DFT results

When SnWO4 (Pnna) is measured, the bulk modulus is 73.6 GPa (synchrotron powder XRD in a diamond-anvil cell). r2SCAN meta-GGA predicts that SnWO4 (Pnna) has a bulk modulus K of 82 GPa.
r2SCAN meta-GGA predicts that GdAu2 (I4/mmm) has a bulk modulus K of 102 GPa.
r²SCAN+U gives Na4CrO5 (P-1) a bulk modulus K of 20 GPa.
r2SCAN meta-GGA predicts that Cu2 Ge1 Hg1 S1 Se3 (Cm) has a bulk modulus K of 66 GPa.
r²SCAN+U+rVV10 gives Cu1 Mg5 O6 (C2/m) a bulk modulus K of 171 GPa.
r2SCAN meta-GGA predicts that BaGa2GeS6 (P1) has a bulk modulus K of 35 GPa.
r2SCAN meta-GGA gives Ge1 Nb1 Pt1 (Pnma) a bulk modulus K of 204 GPa.
r²SCAN+rVV10 predicts that AgPt2Se3 (P-3m1) has a bulk modulus K of 72 GPa.
r²SCAN+rVV10 predicts that Na2 Sb4 Tl1 (Pbam) has a bulk modulus K of 25 GPa.
r2SCAN meta-GGA predicts that Ga1 Sr1 Zn3 (I4mm) has a bulk modulus K of 59 GPa.
r2SCAN meta-GGA predicts that Mo1 O12 Sm6 (R-3) has a bulk modulus K of 148 GPa.
r2SCAN meta-GGA gives B1 K1 Mg1 O3 (P2_13) a bulk modulus K of 62 GPa.
r2SCAN meta-GGA predicts that scandium pyrosilicate (Sc2Si2O7) (P-1) has a bulk modulus K of 102 GPa.
r2SCAN meta-GGA predicts that Li2 Pd13 (P-1) has a bulk modulus K of 152 GPa.
r²SCAN+U+rVV10 predicts that Ba2V3O9 (P21) has a bulk modulus K of 62 GPa.
r2SCAN meta-GGA gives KLiMgTe2 (I-4m2) a bulk modulus K of 20 GPa.
r²SCAN+rVV10 gives Cd2 Cs3 Hg1 Se9 Y3 (Cmcm) a bulk modulus K of 28 GPa.
r2SCAN meta-GGA gives Hf1 O8 Sr6 (Fm-3m) a bulk modulus K of 94 GPa.
r²SCAN+U predicts that Ba1 Ca1 F7 Mo1 (P2_1/c) has a bulk modulus K of 50 GPa.
r2SCAN meta-GGA gives Al1 Ir1 U1 (P-62m) a bulk modulus K of 143 GPa.
DFT (PBEsol) predicts that Bi1 Rh2 Sb1 (P-6m2) has a bulk modulus K of 146 GPa.
r2SCAN meta-GGA predicts that Al2 Hf1 (Fd-3m) has a bulk modulus K of 128 GPa.
r²SCAN+U gives Mn2Ge3O8 (P4332) a bulk modulus K of 152 GPa.
r2SCAN meta-GGA predicts that C3 Nb2 Ti1 (P-3m1) has a bulk modulus K of 295 GPa.
r²SCAN+rVV10 gives AgGaGeSe4 (I-4) a bulk modulus K of 39 GPa.
r2SCAN meta-GGA gives Au1 Ta5 (Cmmm) a bulk modulus K of 209 GPa.
r²SCAN+U predicts that O9 V3 Zr1 (Cc) has a bulk modulus K of 52 GPa.
r²SCAN+rVV10 predicts that Ag2 Cd1 Ge1 S4 (I-4) has a bulk modulus K of 61 GPa.
r2SCAN meta-GGA predicts that Ca3 O12 Sr1 Ti4 (Pm) has a bulk modulus K of 158 GPa.
r2SCAN meta-GGA gives Cu1 F48 In8 P7 (P1) a bulk modulus K of 11 GPa.
r2SCAN meta-GGA predicts that orthorhombic dibarium silicate has a bulk modulus K of 80 GPa.
r²SCAN+rVV10 gives Ga2 Sb1 Sc5 (I4/mcm) a bulk modulus K of 80 GPa.